First-principles data

Within DFT-PBEsol, the (110) surface plane of WCu (P4/mmm) (3.7 Å slab) (remark: doubtful: it includes the strain energy of another functional's geometry) is found to have a surface formation energy of 2.50 J/m2.
Within DFT-PBEsol, a (010) film of Ti2GaSi (about 10 Å thick (on the ordered crystal's own axes), with Cd for the outermost Ga) is found to have a magnetic moment per atom of 0.18 μ_B/atom.
Within PW91, a neutral carbon antisite on the silicon site (site 5 of 6) in MoSi₃C₄ (Cm) (32-atom host supercell) is found to have a DOS near EF (about ±0.4 eV) of 0.229 states/eV per atom.
The (100) surface plane of GaPSe₄ (I4̄) (9.0 Å slab) was studied in HSE06@PBE, where its computed minimum direct band gap equals 2.230 eV.
An ultrathin sheet of SnSSe was studied in DFT-PBE (remark: doubtful), where its CBM depth below vacuum equals 5.18 eV.
The neutral molybdenum self-interstitial in Mo₄S₃Te₅ (Pm) (24-atom host supercell) was studied in DFT (LDA) (remark: doubtful: the moment doesn't fit the electron count, so bands are partly filled on this k-mesh), where its net spin magnetic moment per cell equals 1.692 μB and its largest local magnetic moment (spin contribution) equals 1.092 μB.
Al₂MnCu (P4/mmm) was studied in optB88-vdW, where its DOS near EF (about ±0.2 eV) equals 0.403 states/eV per atom, its ⟨vF⟩ equals 4.531 10⁵ m/s, its near-EF spin polarization equals -3.86 % and its largest local magnetic moment (spin contribution) equals 2.150 μB.
Within HSE06@PBE, InGaAl₂P₄ (P3m1) is found to have a computed band gap of 1.92 eV.
Within PET-OMat-S (machine-learned potential), a neutral niobium antisite on the tungsten site in NbWSe₄ (P6̄m2) (24-atom cell, chemical potentials of the pure elements) (remark: doubtful: it includes the strain energy of another functional's geometry) is found to have a ΔEf of -1.07 eV.
Within vdW-DF-cx, a neutral arsenic monovacancy in CaAlAs (P3m1) (27-atom host supercell) is found to have a DOS near EF (about ±0.4 eV) of 0.223 states/eV per atom.
ScCuS2 (P3m1) was studied in DFT-PBE, where its lattice parameter along the a axis equals 3.755 Å, its cell parameter along the c axis equals 6.025 Å, its theoretical density equals 3.896 g/cm3, its average distance from each atom to its closest neighbor equals 2.360 Å and its closest atom–atom distance equals 2.280 Å. Measurements on it find a = 3.733, c = 6.098 Å (diffraction).
Within DFT-PBEsol, oxygen on the nitrogen site in AlN (+0.75% (0001) epitaxial strain, dopant fraction 1/18) is found to have a substitution energy of 0.21 eV.
Within SCAN, Pd3Ni4Ge4Si (Fmm2) is found to have a DOS near EF (about ±0.4 eV) of 0.398 states/eV per atom.
Within PET-MAD-S 1.6 (machine-learned potential), IrPtSi₂ (P2₁/m) is found to have a bulk modulus of 175 GPa.
Within vdW-DF, neutral lithium at an interstitial site in tetragonal SnO (32-atom supercell at -0.75% equibiaxial strain parallel to (001), O-rich growth conditions) (remark: doubtful: it includes the strain energy of another functional's geometry) is found to have a ΔEf of 0.23 eV.
The (001) surface plane of rutile CrO₂ (5.8 Å slab) was studied in WC, where its CBM depth below vacuum equals 5.51 eV.